First-principles data

formula & symmetry & system & theory & remark & result & expt. \\
\hline
tetragonal Au$_2$YSi$_2$ & I4/mmm & neutral Au self-interstitial, 25 atoms per supercell & DFT-HSE06 & - & density of states within about 0.4 eV of the Fermi level 0.213 states/eV per atom & - \\
orthorhombic ZnBeTe$_2$(010) & Pna2$_1$ & slab thickness = 8.2 Å & DFT-HSE06 & - & ionization energy 6.0 eV & - \\
purple plague (gold dialuminide) & - & As atom occupying an Al lattice site, 1 of 16 replaced & DFT-PBEsol & - & density of states within about 0.4 eV of the Fermi level 0.286 states/eV per atom & - \\
orthorhombic tristrontium diarsenide(010) & Immm & slab thickness = 11.9 Å & sX-LDA & doubtful: it includes the strain energy of another functional's geometry & surface energy 0.5 J/m² & - \\
LaSeF & P63/mmc & (11-20) surface, 6.3 Å film & DFT-HSE06 & - & calculated smallest direct gap 2.821 eV & bulk LaSeF (P63/mmc): band gap = 2.81 eV (powder, diffuse reflectance) \\
hexagonal In$_2$PtY$_6$ & P$\bar{6}$2m & Ge atom occupying an In lattice site, 1 of 6 replaced & r2SCAN+SOC & - & substitution energy -0.6 eV & - \\
hexagonal GaAuZr(11$\bar{2}$0) & P$\bar{6}$m2 & slab thickness = 8.7 Å & r2SCAN-L & - & work function 4.3 eV & - \\
tetragonal SnCuAg$_2$S$_4$ & I$\bar{4}$ & Al atom occupying a Sn lattice site, 1 of 4 replaced & r2SCAN+D3(BJ)-ATM & - & substitution energy -1.2 eV & - \\